DFT results

We ran MACE-MPA-0 (machine-learned potential) on Al2C4Ta3Ti3 in P-3m1 (+2.4% biaxial strain parallel to (0001)) and found that its cell volume per atom is 13.3 Å^3/atom.

When Co2Ga3Ir in P4/mmm is calculated with DFT-PBEsol, the cell volume per atom is 12.3 Å^3/atom.

We ran DFT (LDA) on CdTe3Zn2 in P3m1 and found that its cell volume per atom is 29.0 Å^3/atom.

When unstrained AgAlS2 (P3m1) is measured, the volume is 18.14 Å³/atom (diffraction). We ran AM05 on AgAlS2 in P3m1 (+2% uniaxial strain along [1-100]) and found that its cell volume per atom is 18.1 Å^3/atom.

We ran PET-OMAD-S (machine-learned potential) on Al3MoTi4 in Cm and found that its cell volume per atom is 15.8 Å^3/atom.

We ran r2SCAN+D3(BJ) on TiSiO4 (titanium orthosilicate) in P-6m2 and found that its cell volume per atom is 20.4 Å^3/atom.

We ran PBEsol+D3 on In2Al3P2As3 in R3m (at 8 GPa) and found that its cell volume per atom is 21.8 Å^3/atom.

When Al2AsCTl in P4mm (+3% biaxial strain parallel to (001)) is calculated with DFT-PBEsol, the cell volume per atom is 20.7 Å^3/atom.

When Hg3STe2 in P3m1 is calculated with DFT (LDA), the cell volume per atom is 30.5 Å^3/atom.

We ran PBE+D3(BJ) on ordered SnS0.6Se1.4 in Cm and found that its cell volume per atom is 24.7 Å^3/atom.

We ran DFT-PBEsol on GeSi3O8 in Pmmm and found that its cell volume per atom is 8.3 Å^3/atom.

When HfO8Ti2W in P-4m2 is calculated with CHGNet 0.3.0 (machine-learned potential), the cell volume per atom is 12.9 Å^3/atom.

We ran CHGNet 0.3.0 (machine-learned potential) on Ag3Li3Sn2 in R3m and found that its cell volume per atom is 18.4 Å^3/atom.

When Al3AsSb2 in I-4m2 is calculated with rSCAN, the cell volume per atom is 27.2 Å^3/atom.

When GeSSnTe in P4/mmm is calculated with vdW-DF-C09, the cell volume per atom is 26.3 Å^3/atom.

When Mn2NiZn in P4/mmm is calculated with DFT-PBEsol, the cell volume per atom is 12.3 Å^3/atom.

We ran DFT-PBE on NiCo2Si6 in P-3m1 and found that its cell volume per atom is 12.9 Å^3/atom.

We ran rigid-ion Morse (force field) on ScZnAlO4 in R3m (-0.75% biaxial strain in the (0001) plane) and found that its cell volume per atom is 10.6 Å^3/atom.

When Ir2O8RuTa in Cmm2 is calculated with DFT-PBE, the cell volume per atom is 11.2 Å^3/atom.

When FeMnNi6 in P4/mmm is calculated with DFT-PBEsol, the cell volume per atom is 10.7 Å^3/atom.

We ran SevenNet-0+D3(BJ) (machine-learned potential) on GaInSSe in P-6m2 and found that its cell volume per atom is 25.8 Å^3/atom.

When perovskite CMgNi3 (-1.6% biaxial strain parallel to (001)) is calculated with DFT-PBEsol, the cell volume per atom is 10.5 Å^3/atom.

In experiments on FFeO3Sr2 (P4/nmm), the volume is 14.05 Å³/atom (293 K, diffraction). We ran DFT-PBEsol on Ruddlesden–Popper FFeO3Sr2 (spins antiparallel between neighbouring (001) planes) and found that its cell volume per atom is 13.6 Å^3/atom.

When BIn5P6 in Cm is calculated with GFN1-xTB (tight binding), the cell volume per atom is 23.5 Å^3/atom.

When InMo6S8 Chevrel phase (-0.75% biaxial strain parallel to (0001)) is calculated with DFT-PBEsol, the cell volume per atom is 17.8 Å^3/atom.

As measured, Sr6GaN5 (P63/mcm) has a volume of 20.85 Å³/atom (173 K, diffraction). We ran SevenNet-l3i5+D3(BJ) (machine-learned potential) on Sr6GaN5 in P63/mcm and found that its cell volume per atom is 20.6 Å^3/atom.

When Ag2Se (P212121) is measured, the volume is 19.86 Å³/atom (290 K, diffraction). We ran DFT-r2SCAN on Ag2Se (silver selenide) in I4/mmm and found that its cell volume per atom is 21.8 Å^3/atom.

When ordered Sn0.75Ge0.25O2 in I-42m is calculated with DFT-PBE, the cell volume per atom is 11.3 Å^3/atom.

When Ga2LiSc2 in P4/mbm is calculated with PET-OMat-S (machine-learned potential), the cell volume per atom is 19.6 Å^3/atom.

As measured, unstrained SiO2 (P6222) has a volume of 13.23 Å³/atom (diffraction). When SiO2 (silica) in P6_222 (+1.6% biaxial strain parallel to (11-20)) is calculated with non-SCC DFTB (tight binding), the cell volume per atom is 13.2 Å^3/atom.

When beta-germanium nitride in P6_3/m (under uniaxial strain of +1.5% in the [1-100] direction) is calculated with PET-MAD-S 1.6+D3(BJ) (machine-learned potential), the cell volume per atom is 12.3 Å^3/atom.

When WMoSe2Te2 in P-6m2 (-2.25% biaxial strain in the (0001) plane) is calculated with PBE+D3(BJ), the cell volume per atom is 21.1 Å^3/atom.